Simulation summary

HSEsol predicts that NaGeSi12C12H9 (No. 1) has a net moment of 0.0 μB per atom. DFT (r2SCAN) gives Mg2SiO4 (Cmc21) an energy of formation of -2.9 eV per atom. Experimentally, Mg2SiO4 (forsterite, Pnma) has a formation enthalpy of -2174.4 kJ/mol (298 K, assessed for consistency with phase equilibria). DFT (r2SCAN) predicts that Hf2W2AlC3 (No. 194) has a density of 12.78 g/cm³, an energy above competing phases of 77 meV/atom, a cohesive energy of 7.43 eV/atom and a states at Fermi level of 0.33 per eV per atom. DFT (r2SCAN) gives AuHf18Sn5O48 (No. 3) an energy of formation of -3.2 eV per atom. DFT (r2SCAN) gives SrCa4Ni18 (No. 160) a mean surface energy of the equilibrium shape of 0.59 J/m², a share of the equilibrium shape on its main form of face of 74 %, a flatness of the equilibrium shape of 5.04, an elongation of the equilibrium shape of 1, a sphericity of the equilibrium shape of 0.60 and a formation energy of a 5 nm particle of 0.074 eV per atom. DFT (r2SCAN) gives Al24SnGe4TcO48 (No. 12) a volume of 10 Å³ per atom. r²SCAN+rVV10 gives a neutral Se-site vacancy in Sr3Cd2As2Se2 (No. 166) a change of the net moment by a vacancy of 0.00 μB. hybrid DFT (HSE06) predicts that DyGaO3 (No. 70) (remark: 4f levels left out) has a theoretical least direct gap of 4.79 eV. DFT (r2SCAN) gives CrB-type NiB(111) surface an adsorption energy of whole H2S in r2SCAN of -0.48 eV. DFT (r2SCAN) gives BaSrCa5Bi2SiO6 (No. 38) a shear modulus of 35 GPa and a Young's modulus of 86 GPa. DFT (r2SCAN) predicts that Na4MgWN4(010) surface (No. 23) has a surface energy of 0.7 J/m². r²SCAN+U gives CdNiFe15Ge7O32 (No. 8) (remark: the magnetic order is undecided) a largest atomic moment of 3.60 μB, a magnetisation of 0.00 T, a size of the spin polarisation at Fermi level of 0.00 % and a lead of parallel spins over the best other order of -9 meV per magnetic atom. PBEsol ΔSCF, scaled to measurement gives Sr2SiO4 (No. 62) an estimated energy of Ce³⁺'s lowest 4f-5d absorption of 2.76 eV. DFT (r2SCAN) gives Ge3N4 (No. 161) a density of 5.23 g/cm³, an energy above competing phases of 37 meV/atom and a cohesive energy of 4.49 eV/atom. Experiment gives Ge3N4 (hexagonal) a density of 5.25 g/cm³ (powder, 298 K). DFT (r2SCAN) predicts that Ti4Ge3Si(100) surface (No. 11) has a surface energy of 1.5 J/m². DFT (r2SCAN) predicts that Y6CdTcSi8O28 (No. 1) has a density of 4.26 g/cm³, an energy above competing phases of 40 meV/atom and a cohesive energy of 6.56 eV/atom.